formula & space group & system & measured & theory & remark & result \\
\hline
BaGa5 & P6/mmm & (11-20) surface, 9.1 Å film & - & HSE & doubtful & density of states within about 0.2 eV of the Fermi level 0.368 states/eV per atom \\
ZrCo2Si2 & I4/mmm, No. 139 & - & - & r2SCAN+rVV10 & - & density of states within about 0.4 eV of the Fermi level 0.483 states/eV per atom \\
TiVO4 & P21/m & (010) surface, 7.3 Å film & - & HISS & - & electron affinity 4.22 eV \\
Au3BaGe & C2/m, No. 12 & Al_Ge, 1-in-6 replacement & - & WC & - & density of states within about 0.4 eV of the Fermi level 0.364 states/eV per atom \\
AlRhHf & Pnma, No. 62 & Sn_Al, 1-in-8 replacement & - & r2SCAN+SOC & doubtful: it includes the strain energy of another functional's geometry & substitution energy 0.87 eV \\
MnWTa2 & Fm-3m, No. 225 & (110)-oriented surface, 4.4 Å thick film & - & GGA-PBEsol & - & mean distance to the nearest neighbour 2.502 Å; distance between the film's outermost nuclei 2.213 Å; shortest distance between two atoms 2.461 Å \\
Sr2HfSnO6 & I4/m & (100) surface, 5.7 Å film & - & GGA-PBEsol & - & ionization energy 5.44 eV \\
Ga6CoLa & P4/mmm, No. 123 & Ge_Ga (next to 2 Co and 3 Ga), 1-in-24 replacement & - & DFT-LDA & doubtful: it includes the strain energy of another functional's geometry & substitution energy 0.21 eV \\
Sn5Sr & Immm, No. 71 & - & - & PET-MAD-S 1.6 (machine-learned potential) & - & lowest optical phonon at the zone centre (negative if imaginary) 39.95 cm⁻¹ \\
AlInCu2Te4 & I-42m, No. 121 & (100)-oriented surface, 15.2 Å thick film & - & optPBE-vdW & - & electron affinity 4.02 eV \\
Cd2Zn3Te2Se3 & Cm & - & - & PET-OMat-S (machine-learned potential) & - & volume 28.5 Å³/atom \\
scheelite-type strontium chromate & - & (001)-oriented surface, 12.3 Å thick film & - & r²SCAN & - & surface energy 0.47 J/m2 \\
ZnZr2HfO & Cmc2_1, No. 36 & - & - & GGA-PBEsol & - & longitudinal speed of sound in a polycrystal 5.324 km/s; transverse speed of sound in a polycrystal 2.976 km/s; elastic Debye temperature 389.2 K \\
MnCrV2 & Fm-3m, No. 225 & (110)-oriented surface, 6.1 Å thick film & - & vdW-DF2 & doubtful: it includes the strain energy of another functional's geometry & surface energy 2.64 J/m2 \\
titanium aluminide (TiAl) & P3m1, No. 156 & Ta_Ti (site 1 of 5), 1-in-20 replacement & - & r²SCAN & - & substitution energy 0.33 eV \\
InGaSe2 & P3m1 & sheet, 2 layers & - & PET-OMat-S+D3(BJ) (machine-learned potential) & - & cleavage energy 0.34 J/m2 \\
Zr3AlO & Cmcm & - & - & DFT-LDA & - & density of states within about 0.4 eV of the Fermi level 0.644 states/eV per atom \\
copper metasilicate (CuSiO3) & Pmma, No. 51 & Al_Si, 8.33% Al-doped & undoped CuSiO3 (dehydrated dioptase, R-3): band gap = 3.52 eV (powder, 300 K, UV-VIS reflectance) & HSE & not the ground state & theoretical widest gap near the Fermi level 3.099 eV; theoretical gap between filled and empty levels 0.183 eV; net spin moment of the cell 11 μB; largest spin moment on one atom 0.777 μB \\
BeGeP2 & Fdd2 & - & - & HSE & - & lattice constant a 7.310 Å; lattice constant b 7.312 Å; lattice constant c 10.37 Å; density 3.441 g/cm³; mean distance to the nearest neighbour 2.205 Å; mean distance from Be to its 4 nearest neighbours 2.166 Å \\
Ir2Cr & Cmcm, No. 63 & (001)-oriented surface, 8.5 Å thick film & - & r2SCAN+rVV10 & - & density of states within about 0.2 eV of the Fermi level 1.080 states/eV per atom \\
ZnRh2 & I4/mmm, No. 139 & - & - & PET-OMAD-S (machine-learned potential) & - & energy of formation -0.18 eV/atom \\
CsHPtF6 & C2, No. 5 & Sb_Pt, 1-in-4 replacement & - & r²SCAN & - & net spin moment of the cell 1 μB; largest spin moment on one atom 0.292 μB \\
BiTeCl & P63mc & sheet, 1 layer & - & PET-OMAD-S+D3(BJ) (machine-learned potential) & - & cleavage energy 0.45 J/m2 \\
Zr2PbBaO6 & Cm, No. 8 & neutral Cu_i, 30-atom supercell, referenced to the pure elements & - & MS0 & doubtful: it includes the strain energy of another functional's geometry & defect formation energy 2.91 eV \\
Al5Si & P-62m, No. 189 & (10-10)-oriented surface, 16.9 Å thick film & - & MACE-MPA-0 (machine-learned potential) & - & surface energy 0.85 J/m2 \\
Ti3La4O12 & R-3, No. 148 & Bi_Ti (site 2 of 2), 1-in-6 replacement & - & DFT-LDA & doubtful: it includes the strain energy of another functional's geometry & substitution energy 8.32 eV \\
MgTeMoO6 & P2_12_12, No. 18 & freestanding sheet, number of layers: 1 & - & optB88-vdW & - & electron affinity 4.96 eV \\
AlNiGe & F-43m, No. 216 & (110)-oriented surface, 3.9 Å thick film & - & r2SCAN+rVV10 & - & density of states within about 0.2 eV of the Fermi level 0.429 states/eV per atom \\
Zn2Au2LaMg & P-3m1, No. 164 & (10-10)-oriented surface, 15.5 Å thick film & - & r²SCAN & - & mean distance to the nearest neighbour 2.721 Å; distance between the film's outermost nuclei 14.21 Å; shortest distance between two atoms 2.518 Å \\
TaV2W3 & P4/mmm & - & - & GGA-PBEsol & - & bulk modulus 261 GPa \\
V7Rh & Im-3m & neutral V-on-Rh antisite, 32-atom cell & - & r2SCAN+SOC & - & density of states within about 0.4 eV of the Fermi level 1.268 states/eV per atom \\
SnTi2 & P6_3/mmc, No. 194 & Bi_Ti (11-fold site), 1-in-24 replacement & - & r2SCAN+SOC & - & density of states within about 0.4 eV of the Fermi level 0.840 states/eV per atom \\